{"formula": "PbCdSn2Se4", "sg": "P2/m, monoclinic", "case": "(001)-plane biaxial strain: -0.8%", "xc": "r²SCAN", "lattice constant a [Å]": 7.246, "lattice constant b [Å]": 4.201, "lattice constant c [Å]": 7.397, "density [g/cm³]": 6.818, "mean distance to the nearest neighbour [Å]": 2.951, "shortest distance from Cd to its first shell of neighbours [Å]": 2.917}
{"formula": "AgHg2GaTe4", "sg": "I-42m, tetragonal", "xc": "r²SCAN", "lattice constant a [Å]": 6.462, "lattice constant c [Å]": 12.66, "density [g/cm³]": 6.843, "mean distance to the nearest neighbour [Å]": 2.714, "shortest distance from Te to its first shell of neighbours [Å]": 2.646, "longest distance from Te to its first shell of neighbours [Å]": 2.840}
{"formula": "Cu3PS4", "sg": "Pmn2_1, orthorhombic", "case": "(001)-plane biaxial strain: -1.6%", "xc": "r²SCAN", "lattice constant a [Å]": 7.106, "lattice constant b [Å]": 6.190, "lattice constant c [Å]": 6.097, "density [g/cm³]": 4.333, "mean distance to the nearest neighbour [Å]": 2.144, "shortest distance from S to its first shell of neighbours [Å]": 2.070, "experimental value": "Cu3PS4 (Pmn21): a = 7.282, b = 6.339, c = 6.075 Å (diffraction, on the paper's own axes)"}
{"formula": "Sr2MgH6", "sg": "P-3m1, trigonal", "xc": "HSE06", "lattice constant a [Å]": 5.467, "lattice constant c [Å]": 4.189, "density [g/cm³]": 3.149, "mean distance to the nearest neighbour [Å]": 2.081, "experimental value": "a = 5.561, c = 4.171 Å (293 K, powder diffraction)"}
{"formula": "CaCo2Si2", "sg": "I4/mmm, tetragonal", "case": "(001)-plane biaxial strain: +1.2%", "xc": "r²SCAN", "lattice constant a [Å]": 3.912, "lattice constant c [Å]": 9.793, "density [g/cm³]": 4.745, "mean distance to the nearest neighbour [Å]": 2.422, "shortest distance from Si to its first shell of neighbours [Å]": 2.262, "longest distance from Si to its first shell of neighbours [Å]": 2.262, "experimental value": "unstrained CaCo2Si2 (I4/mmm): a = 3.92, c = 9.92 Å"}
{"formula": "InAl2N3", "sg": "P-3m1, trigonal", "case": "at a pressure of 3 GPa", "xc": "r²SCAN", "lattice constant a [Å]": 2.989, "lattice constant c [Å]": 7.425, "density [g/cm³]": 6.094, "mean distance to the nearest neighbour [Å]": 2.087, "shortest distance from In to its first shell of neighbours [Å]": 2.259, "longest distance from In to its first shell of neighbours [Å]": 2.259}
{"formula": "1T-PdSe2", "case": "uniaxially strained by -1% along [0001]", "xc": "r²SCAN", "lattice constant a [Å]": 3.764, "lattice constant c [Å]": 4.979, "density [g/cm³]": 7.183, "mean distance to the nearest neighbour [Å]": 2.528, "shortest distance from Pd to its first shell of neighbours [Å]": 2.528, "longest distance from Pd to its first shell of neighbours [Å]": 2.528, "experimental value": "unstrained PdSe2 (distorted pyrite-type orthorhombic, Pbca): density = 6.77 g/cm³"}
{"formula": "Cs2CaTe2", "sg": "Ibam, orthorhombic", "xc": "HSE06", "lattice constant a [Å]": 8.523, "lattice constant b [Å]": 15.37, "lattice constant c [Å]": 7.772, "density [g/cm³]": 3.660, "mean distance to the nearest neighbour [Å]": 3.371, "mean distance from Te to its 2 nearest neighbours [Å]": 3.059}
{"formula": "Ta2Se", "sg": "P4/nmm, tetragonal", "xc": "r²SCAN+D3(BJ)", "lattice constant a [Å]": 3.364, "lattice constant c [Å]": 9.907, "density [g/cm³]": 13.06, "mean distance to the nearest neighbour [Å]": 2.718, "shortest distance from Se to its first shell of neighbours [Å]": 2.665, "longest distance from Se to its first shell of neighbours [Å]": 2.832, "experimental value": "a = 3.375, c = 9.832 Å"}
{"formula": "BiSeBr", "sg": "P21/m", "xc": "r²SCAN+D3(BJ)", "lattice constant a [Å]": 6.362, "lattice constant b [Å]": 4.140, "lattice constant c [Å]": 7.309, "density [g/cm³]": 6.347, "mean distance to the nearest neighbour [Å]": 2.898, "mean distance from Br to its 3 nearest neighbours [Å]": 3.083, "experimental value": "BiSeBr (Pnma): density = 6.94 g/cm³ (298 K, X-ray)"}
{"formula": "Fr2Na3I5", "sg": "C2/m, monoclinic", "xc": "PBEsol", "lattice constant a [Å]": 17.25, "lattice constant b [Å]": 4.950, "lattice constant c [Å]": 12.27, "density [g/cm³]": 4.443, "mean distance to the nearest neighbour [Å]": 3.277, "β of the conventional cell [°]": 124.9}
{"formula": "CaPdCuZn", "sg": "R3m, rhombohedral", "xc": "r²SCAN", "lattice constant a [Å]": 4.293, "lattice constant c [Å]": 14.64, "density [g/cm³]": 5.871, "mean distance to the nearest neighbour [Å]": 2.600}
{"formula": "InSnI3", "sg": "C2/m", "xc": "HSE06", "lattice constant a [Å]": 15.50, "lattice constant b [Å]": 4.622, "lattice constant c [Å]": 12.74, "density [g/cm³]": 4.664, "mean distance to the nearest neighbour [Å]": 3.157, "β of the conventional cell [°]": 106.6}
{"formula": "Rb2HfCl2I4", "sg": "C2/m", "xc": "r²SCAN", "lattice constant a [Å]": 13.04, "lattice constant b [Å]": 8.189, "lattice constant c [Å]": 6.591, "density [g/cm³]": 4.434, "mean distance to the nearest neighbour [Å]": 2.858, "β of the conventional cell [°]": 98.98}
{"formula": "Li3PSSe3", "sg": "Cm", "xc": "HSE06", "lattice constant a [Å]": 8.214, "lattice constant b [Å]": 8.245, "lattice constant c [Å]": 6.595, "density [g/cm³]": 3.014, "mean distance to the nearest neighbour [Å]": 2.261, "β of the conventional cell [°]": 127.7}
{"formula": "MgCdHgTe3", "sg": "Imm2", "xc": "r²SCAN", "lattice constant a [Å]": 4.632, "lattice constant b [Å]": 4.632, "lattice constant c [Å]": 19.48, "density [g/cm³]": 5.722, "mean distance to the nearest neighbour [Å]": 2.818}